DFT results

1. monoclinic MgZn₂Cl₆ (space group C2/m): HSE06+D3(BJ) volume 21.0 Å³/atom
2. tetragonal Mg₂Pt₅Cu (space group I4/mmm): r2SCAN+SOC volume 14.8 Å³/atom
3. monoclinic CaZn₂P (space group Cm): PET-OMat-S (machine-learned potential) volume 20.9 Å³/atom
4. rhombohedral VTaC₂ (space group R-3m): r2SCAN-L volume 10.2 Å³/atom
5. Ca2Y6Ga3Si (space group I4mm): DFT (r2SCAN) volume 27.5 Å³/atom
6. orthorhombic NbIr₂ (space group Cmcm): DFT (r2SCAN) volume 15.3 Å³/atom
7. 4H-zinc sulphide, at 7.5 GPa: Stillinger-Weber (force field) volume 18.6 Å³/atom; vs lab value: ZnS (4-layer polytype, P63mc) at ambient pressure: volume 19.81 Å³/atom (diffraction)
8. Al4PAs3 (space group Amm2), at 6 GPa: DFT (r2SCAN) volume 20.8 Å³/atom
9. InSnSb2 (space group Cmmm): hybrid DFT (HSE06) volume 28.5 Å³/atom
10. Ta3Te2 (space group I4/mmm): rVV10 volume 23.2 Å³/atom
11. rhombohedral MoRu₄Co (space group R3): hybrid DFT (HSE06) volume 13.1 Å³/atom
12. K2PbSnP2 (space group P3m1): LAK volume 31.6 Å³/atom
13. orthorhombic AgInSTe (space group I2₁2₁2₁): DFT (r2SCAN) volume 28.9 Å³/atom
14. trigonal ZnIn₂GeO₆ (space group P-3m1): BEEF-vdW volume 13.7 Å³/atom
15. rhombohedral Sc₂NO (space group R-3m): DFT (r2SCAN) volume 11.2 Å³/atom
16. rhombohedral La₂PAs (space group R-3m): DFT (r2SCAN) volume 28.8 Å³/atom